First-principles data

- Nb2MoAl12 (Cm): WC theoretical band gap 0.0 eV
- HfZr2MoC4 (11-20) surface (R3m), 8.1 Å film: HSE06 hybrid DFT theoretical band gap 0.0 eV
- Mg6Zn2S3O2SeTe2 (Pmm2): HSE12s theoretical band gap 0.6 eV
- thorium nitride fluoride (R-3m): DFT (PBEsol) theoretical band gap 2.2 eV; vs measured: band gap = 3.0 eV (approximate experimental value)
- PdPt3Au2Zn2 (I4mm): HSE03+SOC theoretical band gap 0.0 eV
- MoCo5 (10-10) surface (P-62m), 7.5 Å film: vdW-DF2 theoretical band gap 0.0 eV
- TiVRhGa (F-43m): HISS theoretical band gap 1.1 eV
- Cs4KCuBi2 (R-3m): PBEsol+D3(BJ) theoretical band gap 0.4 eV
- NaBH3 (100) surface (P-1), 14.3 Å film: HSE06 hybrid DFT (remark: doubtful: a missing or small moment may come from starting with too little spin, or none) theoretical band gap 0.0 eV
- ordered AlAs0.5Sb0.5 (11-20) surface (P3m1), 6.3 Å film: DFT-LDA theoretical band gap 0.7 eV
- TaNbCo3Al3 (P4mm): WC theoretical band gap 0.0 eV
- TiRhPtCu (P-1): HSE06 hybrid DFT theoretical band gap 0.0 eV